Computed values

Ni₃Mg₂Si (R3̄m, No. 166); PBEsol; volume per atom: 13 A^3/atom
Sn₃S₄SeTe (P3m1, No. 156); r2SCAN-L; density of states within about 0.2 eV of the Fermi energy: 0.174 states/eV per atom
CdZn₃Mg₄Se₈ (C2, No. 5); HSE06; volumetric mass density: 4.242 g cm⁻³; mean nearest-neighbour distance: 2.508 Å; lattice parameter a: 8.315 Å; lattice parameter b: 11.74 Å; unit cell dimension c: 8.320 Å; conventional-cell β: 90.00 degrees
AgC₂N₃ (Pnma, No. 62), at a pressure of 8 GPa; PET-MAD-S 1.6 (machine-learned potential); volume per atom: 11 A^3/atom [observed: AgC2N3 (Pnma) at ambient pressure: volume 14.53 Å³/atom (diffraction)]